Computed values

## AlN [R3m]
MS2 results
calculated smallest direct gap: 4.597 eV
observed: AlN (F-43m): smallest direct gap 5.93 eV (film, spectroscopic ellipsometry)

## CsBaHgSb [F-43m]
PET-MAD-S 1.6+D3(BJ) (machine-learned potential) results
remark: without LO-TO splitting
top optical phonon: 92 cm-1

## YMoO₃ [Pnma], +1.2% uniaxial strain along [001]
PBEsol+DMFT results
remark: not the ground state
largest lasting moment of a d shell in the paramagnet: 2.647 μB
largest instantaneous moment of a d shell: 2.844 μB

## Ta₂TiN₃ [Amm2]
OFR2 results
density of states within about 0.2 eV of the Fermi level: 0.509 states/eV per atom

## Sc2Se2Te [Immm], at 1 GPa
r²SCAN results
lattice constant a: 3.963 Å
lattice constant b: 5.355 Å
lattice constant c: 12.52 Å
density: 4.695 g/cm³
mean distance to the nearest neighbour: 2.728 Å
shortest distance from Sc to its first shell of neighbours: 2.686 Å

## MnP₂ [P6/mmm]
r²SCAN results
remark: not the ground state
energy of formation: 0.39 eV/atom

## rock-salt SrO [Fm-3m], at 16 GPa
GW (G₀W₀@LDA) results
calculated smallest direct gap: 5.239 eV
observed: SrO (NaCl type, Fm-3m) at ambient pressure: smallest direct gap 5.79 eV (single crystal, 2 K, direct gap at X point)

## FeSi₂ [Fm-3m], +2.4% biaxial strain in the (001) plane
r²SCAN results
volume: 12.9 Å³/atom
observed: unstrained FeSi2 (P4/mmm): volume 12.47 Å³/atom (diffraction)

## InGaS₂Te [Cc]
AM05 results
energy of mixing from Ga2S2Te and In2S2Te in the I41md structure: -0.512 meV/atom

## CuAl7 [P4/mmm]
HSE results
remark: doubtful
density of states within about 0.2 eV of the Fermi level: 0.314 states/eV per atom

## RuRhCdSn [F-43m], on the lattice of RuRhZnSn
r²SCAN results
mean distance to the nearest neighbour: 2.683 Å
mean distance from the Cd site to its 8 nearest neighbours: 2.683 Å

## CaYIrRh₃ [R3m]
GGA-PBEsol results
volume: 17.3 Å³/atom

## Sr2NbO4 [I4/mmm], at 20 GPa
MACE-MPA-0 (machine-learned potential) results
volume: 13.3 Å³/atom

## Al₆P₂AsSb₃ [P3m1]
HISS results
calculated band gap: 1.26 eV

## BaTe₃ [P-42₁m]
HSE results
calculated band gap: 1.16 eV

## FeRh₄ [I4/m]
HSE results
remark: not the ground state
density of states within about 0.4 eV of the Fermi level: 0.663 states/eV per atom
spin polarisation near the Fermi level: 7.10 %
largest spin moment on one atom: 3.721 μB